First-principles data

Crystal	Space group	Theory	Bulk modulus [GPa]	lab value
cadmium zinc oxide (CdZn3O4)	#38	PET-OMat-S+D3(BJ) (machine-learned potential)	112	-
InGaAl3N5	R3m	PBEsol	181	-
HfAlC2	P4/mmm	PET-OMat-S (machine-learned potential)	199	-
Au4SiP	R-3m	PET-OMat-S (machine-learned potential)	96	-
yttrium scandium zirconium phosphide (Y2ScZrP4)	#10	PET-OMAD-S (machine-learned potential)	104	-
calcium lutetium gallium silicide (CaLuGaSi)	#38	PBEsol	67	-
WNi2Al	P4/mmm	PBEsol	222	-
Hf2ZrIn9	Fmmm	PET-OMat-S (machine-learned potential)	66	-
zinc tin oxide (ZnSnO3)	#12	PBEsol	129	-
sodium strontium actinium selenide (NaSr2AcSe4)	#10	MACE-MPA-0 (machine-learned potential)	40	-
Ge7S3Se4	#160	PET-OMAD-S (machine-learned potential)	46	-
BaSnSeTe	#25	SevenNet-0 (machine-learned potential)	25	-
Zn2Si2P2SbAs	#5	LDA	81	-
TiMo3S4Te4	#156	rVV10	45	-
ZrB	Cmcm	PBEsol	176	-
In5As2Sb3	R-3m	MACE-MPA-0 (machine-learned potential)	50	-
HfV3C4	Pm-3m	PET-MAD-S 1.6 (machine-learned potential)	242	-
Zr3TiC	Pm-3m	PBEsol	139	-
Cs2ThAu2Te4	C2/m	r2SCAN	19	-
Ba2AgN	R3m	PBEsol	34	-
KCuS	Pnma	PET-OMAD-S (machine-learned potential)	18	-
lanthanum lead oxide (La6Pb3O2)	#139	PBEsol	61	-
sodium nitride (NaN3)	#140	LDA	43	NaN3 (C2/m): bulk modulus 17.56 GPa (equation of state)
IrCu2Al3	P-3m1	PET-MAD-S 1.6 (machine-learned potential)	146	-